{"formula": "Na6O2BrI", "sg": "P4/mmm", "case": "+1% biaxial strain in the (100) plane", "xc": "HSE06", "calculated smallest direct gap [eV]": 3.165}
{"formula": "GaP", "sg": "F-43m", "case": "on the lattice of GaAs", "experimental value": "unstrained GaP (F-43m): smallest direct gap = 2.8 eV", "xc": "HSE06@PBE", "calculated smallest direct gap [eV]": 1.250}
{"formula": "Mg2SiO4", "sg": "Pbam", "case": "at 7.5 GPa", "experimental value": "Mg2SiO4 (forsterite, Pnma) at ambient pressure: band gap = 8.8 eV (298 K, approximate value)", "xc": "SCAN", "calculated smallest direct gap [eV]": 5.801}
{"formula": "orthorhombic scandium tantalate (ScTaO4)", "sg": "Cmmm, #65", "xc": "HSE06", "calculated smallest direct gap [eV]": 4.132}
{"formula": "baddeleyite-type TiO2", "sg": "P21/c", "case": "-1% biaxial strain in the (010) plane", "experimental value": "unstrained TiO2 (anatase, I41/amd): smallest direct gap = 3.5 eV", "xc": "revPBE", "calculated smallest direct gap [eV]": 2.283}
{"formula": "cubic diamond (carbon)", "case": "under biaxial strain of +3.6% in the (001) plane, other dimensions fixed", "experimental value": "C (Fd-3m): smallest direct gap = 7.06 eV (extrapolated to 0 K, by spectroscopic ellipsometry, on type IIa diamond, or 7.14 eV by another analysis of the spectra)", "xc": "SCC-DFTB (tight binding)", "calculated smallest direct gap [eV]": 5.693}
{"formula": "rutile SnO2", "sg": "P42/mnm", "case": "+1% biaxial strain in the (001) plane", "experimental value": "unstrained SnO2 (tetragonal, P42/mnm): band gap = 3.6 eV", "xc": "PBE", "calculated smallest direct gap [eV]": 0.565}
{"formula": "monoclinic LaScSi2O7", "sg": "C2, #5", "case": "+0.8% isotropic strain within the (010) plane", "xc": "PBE", "calculated smallest direct gap [eV]": 4.749}
{"formula": "tetragonal Pb2MoWO8", "sg": "I-4, #82", "case": "uniaxial strain ε = -2% along [110]", "xc": "PBEsol", "calculated smallest direct gap [eV]": 2.807}
{"formula": "cubic ordered Sn0.5Si0.5O2", "sg": "F-43m, #216", "xc": "HSE06@PBE", "calculated smallest direct gap [eV]": 4.894}
{"formula": "PbBi2SnO6", "sg": "R3", "xc": "PBE0@PBE", "calculated smallest direct gap [eV]": 4.052}
{"formula": "orthorhombic HgGeSe2", "sg": "Pmn2_1, #31", "case": "+2.4% isotropic strain within the (001) plane", "xc": "HSE06", "calculated smallest direct gap [eV]": 1.035}
{"formula": "orthorhombic Sr2ZrPbO6", "sg": "Pmm2, #25", "xc": "HSE06@PBE", "calculated smallest direct gap [eV]": 2.820}
{"formula": "cubic ordered Ga0.75In0.25As", "sg": "P-43m, #215", "experimental value": "Ga0.75In0.25As (alloy, F-43m): band gap = 1.18 eV (film, strained on GaAs, optical measurement)", "xc": "PBEsol", "remark": "doubtful: the gap is so narrow that the bands may be crossed or inverted", "calculated smallest direct gap [eV]": 0.077}
{"formula": "cubic Sr2HfSnO6", "sg": "Fm-3m, #225", "xc": "RPBE", "calculated smallest direct gap [eV]": 4.172}
{"formula": "α-cesium chloride", "sg": "Pm-3m, #221", "experimental value": "band gap = 8.2 eV", "xc": "PBEsol+SOC", "calculated smallest direct gap [eV]": 4.746}
{"formula": "Sb2STe2", "case": "sheet, +1.2% biaxial strain in its plane", "xc": "PBE0@PBE", "calculated smallest direct gap [eV]": 2.015}
{"formula": "trigonal In2AlP3", "sg": "P3m1, #156", "case": "-1% isotropic strain within the (11-20) plane", "xc": "PBE", "calculated smallest direct gap [eV]": 1.100}
{"formula": "alpha-titanium nitride bromide", "sg": "Pmmn, #59", "case": "-1.5% isotropic strain within the (001) plane", "xc": "PBE+D3(BJ)", "calculated smallest direct gap [eV]": 0.660}
{"formula": "alpha-cristobalite-like carbon dioxide", "sg": "P4_12_12, #92", "case": "pressurized to 4 GPa", "xc": "PBE0@PBE", "calculated smallest direct gap [eV]": 9.985}
{"formula": "ordered ZrS1.5Se0.5", "case": "two-dimensional structure, +1.6% equibiaxial in-plane strain", "xc": "PBEsol", "calculated smallest direct gap [eV]": 1.121}
{"formula": "Cu2ZnO4", "sg": "I41/amd", "xc": "HSE06", "calculated smallest direct gap [eV]": 2.353}
{"formula": "pseudobrookite magnesium dititanate", "experimental value": "band gap = 3.6 eV (298 K)", "xc": "r²SCAN", "calculated smallest direct gap [eV]": 3.303}
{"formula": "tetragonal Sr3ZrHf2O9", "sg": "P4/mmm, #123", "xc": "PBE0@PBE", "calculated smallest direct gap [eV]": 6.441}
{"formula": "trigonal HfSiC2", "sg": "P3m1, #156", "xc": "PBEsol", "calculated smallest direct gap [eV]": 0.899}
{"formula": "trigonal Bi6Te5Se", "sg": "P3m1, #156", "case": "uniaxial strain ε = -1% along [1-100]", "xc": "HSE06@PBE", "remark": "doubtful: the k-points may have missed a band edge, or a crossing of bands", "calculated smallest direct gap [eV]": 0.261}
{"formula": "trigonal Cd3Mg3S5Te", "sg": "P3m1, #156", "xc": "PBE0@PBE", "calculated smallest direct gap [eV]": 1.699}
{"formula": "wurtzite aluminum nitride", "sg": "P6_3mc, #186", "case": "under biaxial strain of -2.4% in the (0001) plane, other dimensions fixed", "experimental value": "unstrained AlN (adamantine, P63mc): band gap = 6.2 eV (300 K)", "xc": "GW (G0W0 from LDA)", "calculated smallest direct gap [eV]": 6.689}
{"formula": "AlSb", "sg": "F-43m", "case": "+1.6% uniaxial strain along [110]", "experimental value": "unstrained AlSb (F-43m): smallest direct gap = 2.21 eV (298 K)", "xc": "PBEsol", "calculated smallest direct gap [eV]": 1.135}
{"formula": "monoclinic InGaScAlO6", "sg": "Cm, #8", "case": "under biaxial strain of +2.4% in the (001) plane, other dimensions fixed", "xc": "PBE0", "calculated smallest direct gap [eV]": 4.995}
{"formula": "cubic ordered Hf0.75Ti0.25O2", "sg": "P-43m, #215", "xc": "rSCAN", "calculated smallest direct gap [eV]": 3.895}
{"formula": "hexagonal aluminum phosphide (AlP)", "sg": "P6_3/mmc, #194", "experimental value": "AlP (cubic, F-43m): smallest direct gap = 3.6 eV (4.2 K, at Γ point)", "xc": "HSE06", "calculated smallest direct gap [eV]": 1.814}